{"formula": "monoclinic Ni₃MnF₈", "sg": "P2/m, No. 10", "case": "neutral vacancy on the Ni sublattice (V_Ni) (site 1 of 2), 24-atom cell", "xc": "DFT-PBEsol", "remark": "doubtful: the moment doesn't fit the electron count, so bands are partly filled on this k-mesh", "computed widest gap near the Fermi level [eV]": 0.727, "computed gap between filled and empty levels [eV]": 0.000}
{"formula": "rhombohedral NbLiS₃", "sg": "R3c, No. 161", "xc": "PET-MAD-S 1.6 (machine-learned potential)", "formation energy [eV per atom]": -1.1}
{"formula": "rutile-type RuO₂", "case": "neutral H at an interstitial site (Hᵢ), 24-atom cell", "xc": "optB88-vdW", "density of states within about 0.4 eV of the Fermi level [states/eV per atom]": 0.581}
{"formula": "monoclinic GaAsP₂", "sg": "Cm, No. 8", "xc": "PBE+D3(BJ)", "computed smallest direct gap [eV]": 0.616}
{"formula": "W2TiMoSe8", "sg": "Pmm2", "xc": "GFN1-xTB (tight binding)", "remark": "doubtful: it relaxed to a cell whose proportions differ from the given one's by over 8%", "volume [Å³ per atom]": 19}
{"formula": "rhombohedral GeSb₂Te₄", "sg": "R3m, No. 160", "xc": "rev-vdW-DF2", "volume [Å³ per atom]": 31}
{"formula": "orthorhombic FeHfSi", "sg": "Pnma, No. 62", "case": "(010)-oriented surface, 7.9 Å film", "xc": "DFT-PBE", "remark": "doubtful: it includes the strain energy of another functional's geometry", "surface energy [J/m²]": 2.7}
{"formula": "211 MAX phase AlTi₂C", "case": "(112̄0)-oriented surface, 7.7 Å film", "xc": "DFT-PBE", "surface energy [J/m²]": 2.4}
{"formula": "CdMnTe2", "sg": "P3m1", "xc": "DFT-PBEsol", "remark": "not the ground state", "computed band gap [eV]": 0.2, "lab value": "CdMnTe2 (alloy, F-43m): band gap = 2.1 eV (293 K, optical absorption edge)"}
{"formula": "orthorhombic Pb₃GeSn₂", "sg": "Imm2, No. 44", "case": "(010)-oriented surface, 20.9 Å film", "xc": "DFT-r2SCAN", "remark": "doubtful: it includes the strain energy of another functional's geometry", "surface energy [J/m²]": 0.5}
{"formula": "tetragonal CuO", "sg": "P4₂/mmc, No. 131", "xc": "LDA+U", "density of states within about 0.2 eV of the Fermi level [states/eV per atom]": 0.501, "mean Fermi velocity [10⁵ m/s]": 3.429}
{"formula": "rocksalt ScN", "sg": "Fm3̄m, No. 225", "xc": "PW91", "density of states within about 0.2 eV of the Fermi level [states/eV per atom]": 0.021}
{"formula": "monoclinic Ge₄Si", "sg": "C2/m, No. 12", "case": "(100)-oriented surface, 5.7 Å film, hydrogen-capped", "xc": "HSE06@PBE", "electron affinity [eV]": 3.0}
{"formula": "rock-salt HfC", "sg": "Fm-3m", "xc": "DFT-PBEsol", "density of states within about 0.4 eV of the Fermi level [states/eV per atom]": 0.143}
{"formula": "Si4C", "sg": "I-4m2", "case": "(100) surface, 7.0 Å film", "xc": "DFT-PBEsol", "density of states within about 0.2 eV of the Fermi level [states/eV per atom]": 0.192}
{"formula": "tetragonal InSc₂N₃", "sg": "I4/mmm, No. 139", "case": "(110)-oriented surface, 4.5 Å film", "xc": "DFT (LDA)", "electron affinity [eV]": 3.3}
{"formula": "tetragonal Ag₂NaSbS₄", "sg": "I4̄2m, No. 121", "case": "(100)-oriented surface, 9.1 Å film", "xc": "DFT (LDA)", "electron affinity [eV]": 4.5}
{"formula": "PtPdGeSi", "sg": "Pmc21", "case": "(010) surface, 12.2 Å film", "xc": "r2SCAN+SOC", "computed band gap [eV]": 0.0}
{"formula": "monoclinic Ga₅InTe₆", "sg": "Cm, No. 8", "xc": "DFT-HSE06", "computed band gap [eV]": 1.3}
{"formula": "tetragonal Mg₂AsH", "sg": "P4/mmm, No. 123", "case": "Se incorporated on the As sublattice (Se_As), 1 in 8", "xc": "DFT-PBEsol", "lattice constant a [Å]": 4.211, "lattice constant c [Å]": 3.650, "mean distance from the doped site to its 8 nearest neighbours [Å]": 2.855, "change in volume per atom [%]": 0.605}
{"formula": "HfSiO4", "sg": "F-43m", "case": "Ga substituting for Si, 1 in 4", "xc": "DFT-PBE", "substitution energy [eV]": 5.8}
{"formula": "trigonal Al₃NiSc₂", "sg": "P3̄m1, No. 164", "xc": "DFT-PBEsol", "volume [Å³ per atom]": 16}
{"formula": "SnO2", "case": "(110) film, about 7 Å thick", "xc": "DFT-PBEsol", "electron affinity [eV]": 5.3}
{"formula": "tetragonal Cu₂ThSi₂", "sg": "P4/nmm, No. 129", "case": "(100)-oriented surface, 4.1 Å film", "xc": "DFT-r2SCAN", "remark": "doubtful", "density of states within about 0.2 eV of the Fermi level [states/eV per atom]": 0.577}
{"formula": "cubic WO₃", "sg": "Pm3̄m, No. 221", "case": "neutral vacancy on the O sublattice (V_O), 32-atom cell", "xc": "DFT (LDA)", "remark": "doubtful: the moment doesn't fit the electron count, so bands are partly filled on this k-mesh", "net spin moment of the cell [μB]": 0.504, "largest spin moment on one atom [μB]": 0.090}
{"formula": "CdTiCl6", "sg": "C2", "case": "sheet, 1 layer", "xc": "HSEsol", "electron affinity [eV]": 5.4}
{"formula": "CsLiCrO4", "sg": "F-43m", "case": "(110) surface, 11.6 Å film", "xc": "DFT-PBE", "remark": "doubtful", "computed smallest direct gap [eV]": 2.368}
{"formula": "Mo2S3Se", "sg": "Cm", "case": "sheet, 2 layers", "xc": "rev-vdW-DF2", "computed smallest direct gap [eV]": 1.365}
{"formula": "orthorhombic Sb₂Se₃", "sg": "Pnma, No. 62", "case": "isolated sheet, 1 layer", "xc": "HSE06@PBE", "computed band gap [eV]": 1.3, "lab value": "bulk Sb2Se3 (orthorhombic, Pnma): band gap = 1.2 eV (0 K, approximate)"}
{"formula": "cubic K₂SiF₆", "xc": "PET-OMAD-S (machine-learned potential)", "volume [Å³ per atom]": 15, "lab value": "volume = 14.99 Å³/atom (diffraction)"}
{"formula": "GaAlNP", "sg": "P3m1", "case": "(11-20) surface, 8.7 Å film", "xc": "HSEsol", "computed band gap [eV]": 1.6}
{"formula": "TaSi2", "sg": "P3112", "case": "Sb substituting for Si, 1 in 18", "xc": "DFT-r2SCAN", "density of states within about 0.4 eV of the Fermi level [states/eV per atom]": 0.289}